Within r2SCANh, Mn₂ZnAs₂ in P3̄m1, no. 164 (at the r2SCAN geometry) is found to have a calculated lowest direct bandgap of 1.27 eV. K₃Ta₂AsS₁₁ in Cc, no. 9 was studied in r2SCAN meta-GGA, where its cohesion energy equals 4.15 eV per atom. scheelite lithium gadolinium fluoride was studied in DFT (PBEsol), where its C33 equals 154 GPa, its C44 equals 36.2 GPa and its C66 equals 22.8 GPa. bismuth manganite in C2/c, no. 15 was studied in r2SCAN+rVV10, where its mean atomic volume equals 12.0 A^3/atom. In the lab, Ti5Ge3 (P63/mcm) shows a volume of 16.06 Å³/atom (diffraction). Ti5Ge3 in P63/mcm was studied in SCAN, where its mean atomic volume equals 15.8 A^3/atom. In experiments on BaTe (Fm-3m), a = 6.99 Å (rock-salt, 298 K). rock-salt BaTe in Fm-3m was studied in r2SCAN-L, where its unit-cell edge length a equals 7.031 Å. Within DFT (PBEsol), tetragonal trinickel phosphide is found to have an aggregate shear modulus of 64.7 GPa, an isotropic modulus of elasticity E of 178 GPa, an isotropic Poisson's ratio of 0.371, a C11 of 297 GPa, a C12 of 203 GPa and a C13 of 189 GPa. Experiment gives BiOBr (P4/nmm) a band gap of 2.8 eV (matlockite (PbFCl type), approximate). matlockite-type bismuth oxybromide (geometry from r2SCAN plus rVV10 nonlocal correlation) was studied in r2SCAN+rVV10 with independent particles and HSE06's gap, where absorption reaches 1 per μm (remark: by direct transitions alone, 0.76 eV above the indirect gap), where its calculated E_g^opt equals 3.80 eV. Measurements on BaSe (Fm-3m) find a formation enthalpy of -89 kcal/mol (298.15 K). Within vdW-DF-cx, rocksalt barium selenide in Fm3̄m, no. 225 is found to have a ΔH_f of -2.12 eV per atom. Experimentally, Pd2In3 (P-3m1) has a = 4.535, c = 5.512 Å (D5_13). Within LAK, Pd2In3 in P-3m1 is found to have a unit-cell edge length a of 4.665 Å and a c of 5.699 Å. filled skutterudite CeFe4P12 in Im-3 was studied in r2SCAN+rVV10, where its ΔH_f equals -0.63 eV per atom. Measurements on Cs2Ba3(P2O7)2 (P212121) find a = 9.017, b = 9.606, c = 18.689 Å (296 K, diffraction, on the paper's own axes). Cs₂Ba₃(P₂O₇)₂ in P2₁2₁2₁, no. 19 was studied in HSEsol, where its unit-cell edge length a equals 8.923 Å, its unit-cell parameter b equals 9.594 Å and its c equals 18.604 Å.